[PBEsol] magnesium titanate (MgTiO₃) (space group C2/m): formation energy = -2.96 eV per atom; vs experiment: MgTiO3 (R-3): formation enthalpy = -1570 kJ/mol (298 K, Kubaschewski's thermochemical tables)
[PBEsol] Rh3In4 (space group Cmmm): elastic Debye temperature = 302.9 K
[r2SCAN+rVV10] S2 Se4 Ti3 (space group P3̄m1): density = 4.581 g/cm³, mean distance to the nearest neighbour = 2.506 Å, lattice constant a = 3.494 Å, lattice constant c = 17.95 Å, mean distance from the Ti site to its 6 nearest neighbours = 2.506 Å
[r2SCAN+rVV10] PbZn4SSe4 (space group I-4m2): formation energy = -0.73 eV per atom
[AM05] Al2 Mg1 Si2 (space group P3̄m1): formation energy = 0.02 eV per atom
[PBEsol] Al1 C2 Ta2 Zr1 (space group P6₃/mmc): elastic constant C33 = 350.6 GPa, elastic constant C44 = 167.5 GPa, Poisson's ratio (Hill average) = 0.221, longitudinal speed of sound in a polycrystal = 6.262 km/s, transverse speed of sound in a polycrystal = 3.746 km/s, elastic Debye temperature = 515.7 K
[optB86b-vdW] Ag1 Pt1 Zr4 (space group P4/mmm): theoretical band gap = 0.00 eV
[HSE06] ordered LiNbSe₁.₅S₀.₅ (space group P3m1), -1.5% uniaxial strain along [11-20]: theoretical band gap = 1.04 eV
[r2SCAN] GaAl3N2As2 (space group P3m1), on the lattice of GaAl3N2P2: mean distance to the nearest neighbour = 2.062 Å, mean distance from the As site to its 4 nearest neighbours = 2.316 Å
[PET-MAD-S 1.6 (machine-learned potential)] Hf6 S5 Se1 (space group P6̄2m): transverse speed of sound in a polycrystal = 3.152 km/s, elastic Debye temperature = 401.9 K
[HSEsol] Rh3 W1 (space group P6₃/mmc): volume = 13.5 Å³ per atom; vs experiment: volume = 14.00 Å³/atom (diffraction)
[PBEsol] MgB2SeS3 (space group Cm), +0.75% biaxial strain in the (100) plane (remark: without LO-TO splitting): highest zone-center phonon = 770 cm⁻¹
[PBEsol] Ag1 Ca2 Cd1 (space group P4/mmm) (remark: doubtful): mean Fermi velocity = 5.123 10⁵ m/s
[r2SCAN] Ta2Nb3CN4 (space group P-6m2): volume = 10.9 Å³ per atom
[HSE06] titanium orthosilicate (TiSiO₄) (space group I4̄): theoretical smallest direct gap = 6.185 eV
[r2SCAN+D3(BJ)] anti-PbCl2-type rubidium telluride: mean electronic relative permittivity = 3.632, long-wavelength refractive index (mean over directions) = 1.906